DFT results

| Crystal | Symmetry | System | Functional | Remark | Result | observed |
|---|---|---|---|---|---|---|
| inverse Heusler Mn2CoAl | - | biaxially strained by +1.6% in the (001) plane | PBE0 | doubtful | magnetic moment per atom 0.50 μB per atom | unstrained Mn2CoAl (F-43m): saturation moment per atom = 0.515 μB (polycrystal, 5 K, SQUID VSM magnetisation) |
| rutile WO2 | P42/mnm | - | DFT-PBE | - | D_calc 10.57 g/cc; a-axis lattice constant 5.008 Å; cell length c 2.705 Å | WO2 (P21/c): density = 10.8 g/cm³ |
| cubic gallium arsenide | - | [110], [001] shear strain component = +2.25% | Tersoff (force field) | - | E_strain 1.398 meV/atom; τ_shear 0.882 GPa | - |
| ordered Cd0.5Zn0.5Sn0.5Ge0.5O3 | R3 | - | SevenNet-l3i5 (machine-learned potential) | - | lowest zone-center optical phonon frequency (negative if imaginary) 99.52 cm-1 | - |